DFT results

formula	symmetry	case	method	remark	computed E$_{gap}$ [eV]	lab value
Sc2ZnGeO6	R3	-	DFT-HSE06	-	5.27	-
Pb$_2$Cd$_4$SSe$_5$	P3m1, No. 156	-	DFT-HSE06	-	1.50	-
nickel monoaluminide	Cmcm, No. 63	-	DFT-PBEsol	-	0.00	NiAl (CsCl structure, Pm-3m): band gap = 0 eV (metallic, no gap)
PbAgSeF	P4/nmm, No. 129	biaxially strained by -1% in the (001) plane	HISS	-	2.27	-
PbK$_2$I$_4$	C2/m, No. 12	fixed Rb$_2$PbI$_4$ cell	MN12-SX	-	3.20	-
Ba2Pd3	Immm	on the lattice of Sr2Pd3	HISS	-	0.00	-
Cs$_3$O$_4$F	I4/mmm, No. 139	-	AM05	-	0.00	-
titanium monosilicide	P6$_3$/mmc, No. 194	-	vdW-DF-C09	-	0.00	TiSi (Pnma): band gap = 0 eV (metallic, no gap)
CdSnAs2	P-4m2	-	mBEEF	-	0.00	CdSnAs2 (chalcopyrite, I-42d): band gap = 0.26 eV (298 K)
Rb2SF4Cl2	I4/mmm	on the lattice of Cs2SF4Cl2	GW (G0W0 from r²SCAN)	-	4.90	-
Sc$_3$Se$_2$S	Immm, No. 71	-	MS0	-	0.00	-
Ta6NiPt	Pm-3	-	DFT-HSE06	-	0.00	-
RuSc$_2$PbO$_6$	R3, No. 146	biaxially strained by +1% in the (0001) plane	DFT-PBEsol	-	0.00	-
NiIrSr	Imma, No. 74	-	HISS	-	0.00	-
CuRu$_3$Ti$_4$	Pmmm, No. 47	-	HSE12s+SOC	-	0.00	-
lanthanum indate	P6$_3$/mmc, No. 194	biaxially strained by +2.4% in the (0001) plane	DFT (LDA)	-	2.17	-
Ni2PtPd	P4/mmm	-	DFT-HSE06	-	0.00	-
YbTl$_2$Cl$_4$	I4/mmm, No. 139	-	AM05	4f levels left out	3.91	-
theta-tantalum mononitride	-	biaxially strained by -1.5% in the (10$\bar{1}$0) plane	MS-B86bl	-	0.00	unstrained TaN (ε, hexagonal B35): band gap = 0 eV (a metal, no gap)
SnCuHf	P$\bar{6}$m2, No. 187	-	DFT-HSE06	-	0.00	-
ramsdellite TiO2	Pnma	+2.4% biaxial strain in the (100) plane, other dimensions held	DFT-HSE06	-	4.04	unstrained TiO2 (anatase, I41/amd): band gap = 3.2 eV (bulk)
FePd$_7$	Fm$\bar{3}$m, No. 225	-	DFT-HSE06	-	0.00	-
ordered Sn$_{0.25}$Si$_{0.375}$Ge$_{0.375}$	Pm, No. 6	uniaxial strain ε = +1% along [001]	DFT-HSE06	-	0.52	-
CdGa2O4	P-42m	-	DFT-r2SCAN	-	2.01	CdGa2O4 (Fd-3m): band gap = 3.5 eV (powder, diffuse reflectance)